First-principles data

* RuPdSi4 in R-3m: r²SCAN cell length a 4.027 Å, c-axis length 19.68 Å, density 5.764 g/cm^3, average nearest-neighbour interatomic distance 2.437 Å
* Ta5Mn4Co in P4/mmm: r²SCAN cell length a 3.050 Å, density 13.85 g/cm^3, average nearest-neighbour interatomic distance 2.635 Å
* RbKSc2S4 in P-6m2: HSE cell length a 3.835 Å, c-axis length 14.87 Å, density 3.005 g/cm^3, average nearest-neighbour interatomic distance 2.765 Å
* Ta2Nb7 in C2/m, at 4 GPa: r²SCAN (remark: doubtful: the k-mesh, or the interpolation on it, may be too coarse) cell length a 13.64 Å, lattice parameter b 4.630 Å, c-axis length 5.400 Å
* Pd2CuSn in Pmma: r²SCAN cell length a 7.890 Å, lattice parameter b 3.939 Å, c-axis length 7.953 Å, density 10.62 g/cm^3, average nearest-neighbour interatomic distance 2.726 Å, shortest Pd–X distance (X any atom) 2.687 Å [observed: Pd2CuSn (cabriite, Pmmm): density = 10.73 g/cm³ (X-ray density)]
* Mg2PbZnTe4 in Pm, +1% uniaxial strain along [100]: r²SCAN cell length a 7.690 Å, lattice parameter b 4.518 Å, c-axis length 8.714 Å, density 5.036 g/cm^3, average nearest-neighbour interatomic distance 2.757 Å, shortest Mg–X distance (X in the first shell) 2.785 Å
* Ti2PtS6 in C2/m, at 6 GPa: r2SCAN+D3(BJ) cell length a 14.44 Å, lattice parameter b 3.391 Å, c-axis length 6.675 Å, density 5.083 g/cm^3, average nearest-neighbour interatomic distance 2.382 Å
* Sr3PtIn3Sn2 in P-62m, +1% uniaxial strain along [0001]: r²SCAN cell length a 7.798 Å, c-axis length 4.777 Å, density 6.864 g/cm^3, average nearest-neighbour interatomic distance 3.062 Å, shortest Pt–X distance (X in the first shell) 2.984 Å, longest center-to-vertex distance in the Pt coordination polyhedron 3.149 Å
* W2MoS4Te2 in Cm: r2SCAN+D3(BJ) cell length a 17.00 Å, lattice parameter b 3.289 Å, c-axis length 6.813 Å, density 7.670 g/cm^3, average nearest-neighbour interatomic distance 2.471 Å, cell angle beta (conventional cell) 105.7 deg
* Mo6Co7 mu phase, +0.8% uniaxial strain along [0001]: r²SCAN cell length a 4.746 Å, c-axis length 25.76 Å, density 9.798 g/cm^3, average nearest-neighbour interatomic distance 2.474 Å, shortest Co–X distance (X in the first shell) 2.351 Å, longest center-to-vertex distance in the Co coordination polyhedron 2.844 Å [observed: unstrained Mo6Co7 (D8_5, R-3m): a = 4.761, c = 25.58 Å]
* Mn3Al2Ge in Cmmm: GGA-PBEsol cell length a 3.799 Å, lattice parameter b 11.39 Å, c-axis length 3.503 Å, density 6.384 g/cm^3, average nearest-neighbour interatomic distance 2.574 Å
* Pb6SSe4Te in P3m1: HSE cell length a 4.377 Å, c-axis length 21.45 Å, density 8.017 g/cm^3, average nearest-neighbour interatomic distance 3.076 Å, shortest S–X distance (X in the first shell) 3.014 Å, longest center-to-vertex distance in the S coordination polyhedron 3.018 Å
* AlNb2Mo in Immm: r²SCAN cell length a 3.374 Å, lattice parameter b 4.518 Å, c-axis length 8.842 Å, density 7.607 g/cm^3, average nearest-neighbour interatomic distance 2.709 Å, shortest Mo–X distance (X any atom) 2.672 Å
* TiCoNi2Al4 in P4/mmm: r²SCAN cell length a 3.951 Å, c-axis length 6.517 Å, density 5.421 g/cm^3, average nearest-neighbour interatomic distance 2.516 Å
* La7YO12 in Pm: r²SCAN cell length a 6.256 Å, lattice parameter b 3.562 Å, c-axis length 13.87 Å, density 6.733 g/cm^3, average nearest-neighbour interatomic distance 2.393 Å, cell angle beta (conventional cell) 90.53 deg
* BaSiSe3 in C2/m: HSE cell length a 11.53 Å, lattice parameter b 9.413 Å, c-axis length 5.440 Å, density 4.540 g/cm^3, average nearest-neighbour interatomic distance 2.466 Å, cell angle beta (conventional cell) 94.36 deg
* WMn2B4 in Immm, +3% biaxial strain in the (010) plane: GGA-PBEsol cell length a 3.089 Å, lattice parameter b 3.003 Å, c-axis length 13.14 Å, density 9.184 g/cm^3, average nearest-neighbour interatomic distance 1.992 Å, shortest W–X distance (X in the first shell) 2.353 Å
* C4H5BrClN3 in P-1, at 0.5 GPa: r2SCAN+D3(BJ) cell length a 5.791 Å, lattice parameter b 7.077 Å, c-axis length 8.228 Å, density 2.189 g/cm^3, average nearest-neighbour interatomic distance 1.239 Å, shortest Br–X distance (X in the first shell) 1.880 Å
* lead sulfide in Cmcm: r2SCAN+rVV10 cell length a 4.129 Å, lattice parameter b 11.73 Å, c-axis length 4.259 Å, density 7.700 g/cm^3, average nearest-neighbour interatomic distance 2.682 Å [observed: PbS (cubic, Fm-3m): density = 7500 kg/m³ (299 K)]
* Co7Ge in Pmm2: GGA-PBEsol cell length a 4.025 Å, lattice parameter b 4.970 Å, c-axis length 4.291 Å, density 9.387 g/cm^3, average nearest-neighbour interatomic distance 2.458 Å
* C3H5AuClN in P21/m, at 1 GPa: r2SCAN+D3(BJ) cell length a 4.167 Å, lattice parameter b 6.035 Å, c-axis length 9.875 Å, density 3.867 g/cm^3, average nearest-neighbour interatomic distance 1.284 Å, shortest H–X distance (X in the first shell) 1.087 Å [observed: C3H5AuClN (P21/m): a = 4.463, b = 6.301, c = 10.063 Å (single crystal, 203 K, single-crystal X-ray diffraction, on the paper's own axes)]
* Sn4SiCGe4 in P1, at 3 GPa: r²SCAN cell length a 5.713 Å, lattice parameter b 6.899 Å, c-axis length 6.975 Å, density 5.814 g/cm^3, average nearest-neighbour interatomic distance 2.278 Å, shortest C–X distance (X in the first shell) 1.881 Å
* Co6ZnGe in P4/mmm, no spin: GGA-PBEsol cell length a 4.109 Å, c-axis length 5.080 Å, density 9.517 g/cm^3, average nearest-neighbour interatomic distance 2.414 Å
* 4H-tin disulfide in P63mc: r2SCAN+rVV10 cell length a 3.662 Å, c-axis length 11.93 Å, density 4.385 g/cm^3, average nearest-neighbour interatomic distance 2.572 Å [observed: a = 3.65, c = 11.8 Å (berndtite-4H); SnS2 (hexagonal, P-3m1): density = 4.5 g/cm³]